DFT results

Within PBEsol, tetragonal ScGaAlN3 (space group I4mm) is found to have an E_f of -1.1 eV atom⁻¹. MnFeNi2Ge2 (space group P-6m2) (2 + 2 superlattice) was studied in PBE, where its electronic density of states near the Fermi level (within about 0.4 eV) equals 0.804 states/eV per atom, its electron spin polarization in an energy window around EF equals -35.51 % and its maximum local spin moment equals 2.858 μB. Within PBEsol, PbSnSTe (space group P4/mmm) is found to have a computed band gap Eg of 0.0 eV. monoclinic MgCdSi2As2P2 (space group C2) (superlattice with 1/1 periodicity) was studied in MACE-MPA-0 (machine-learned potential), where its isotropic shear modulus μ (Hill approximation) equals 26.63 GPa, its isotropic Young's modulus in the Voigt–Reuss–Hill (VRH) scheme equals 71.36 GPa, its maximum phonon frequency at Γ (simulation cell) equals 422.8 1/cm, its ν (Hill average) equals 0.340, its longitudinal wave velocity of the polycrystalline aggregate equals 5.461 km s⁻¹ and its transverse acoustic velocity vT in polycrystalline form equals 2.691 km s⁻¹. Experiment gives Zr (P63/mmc) a volume of 23.28 Å³/atom (diffraction). hcp Zr was studied in PBE, where its mean atomic volume equals 23 Å³ per atom. Within PET-MAD-S 1.6 (machine-learned potential), tetragonal ThNCl (space group P4/nmm) is found to have an isotropic shear modulus μ (Hill approximation) of 45.04 GPa, an isotropic Young's modulus in the Voigt–Reuss–Hill (VRH) scheme of 114.2 GPa, an elastic modulus C11 of 165.3 GPa, an elastic modulus C12 of 61.95 GPa, an elastic modulus C13 of 52.93 GPa and an elastic modulus C33 of 98.38 GPa. trigonal AuNiPdGe (space group P3m1) was studied in WC (remark: doubtful), where its electronic density of states near the Fermi level (within about 0.4 eV) equals 0.669 states/eV per atom. Ti2AgCu (space group P4mm) was studied in WC (remark: doubtful: it includes the strain energy of another functional's geometry), where its E_f equals -0.1 eV atom⁻¹. trigonal ZrSnS2SeTe (space group P3m1) (superlattice with 1/1 periodicity) was studied in rSCAN, where its electronic density of states near the Fermi level (within about 0.4 eV) equals 0.123 states/eV per atom. rhombohedral PtAg4 (space group R-3m) was studied in PBE, where its mean atomic volume equals 17 Å³ per atom. Within optB88-vdW, trigonal CdMnO2 (space group P3m1) (remark: not the ground state; doubtful: it includes the strain energy of another functional's geometry) is found to have an E_f of -1.4 eV atom⁻¹. Within HSE06@PBE, a 2D sheet of GaSe (bilayer, one layer rotated by 180°, Se directly above Ga) is found to have a computed band gap Eg of 2.3 eV.